Simulation summary

Crystal; Symmetry; Case; Functional; Result; measured
YIr6Ge3Si; P-6m2; neutral Ir vacancy (12-fold site), 33-atom cell; r²SCAN+D3(BJ)+SOC; near-Fermi-level density of states (DOS, window half-width ≈ 0.4 eV) 0.350 states/eV per atom; -
Ruddlesden-Popper strontium orthotitanate; No. 139; Sr-site Cd (Cd_{Sr}), 1 in 10; vdW-DF3-opt2; "computed widest DOS gap near the Fermi level EF 2.136 eV; computed energy gap between occupied and unoccupied states 2.136 eV"; undoped Sr2TiO4 (Ruddlesden-Popper n=1 layered perovskite, tetragonal, I4/mmm): band gap 3.33 eV (powder, UV-Vis diffuse reflectance)
Cs2CuMnCl6; I4/mmm; (100) surface, 3.6 Å film; HISS; ionization energy 7.7 eV; -
Cs4TeHI(1 0 0) slab; No. 107; 5.6 Å film; PBEsol; ionization energy 2.9 eV; -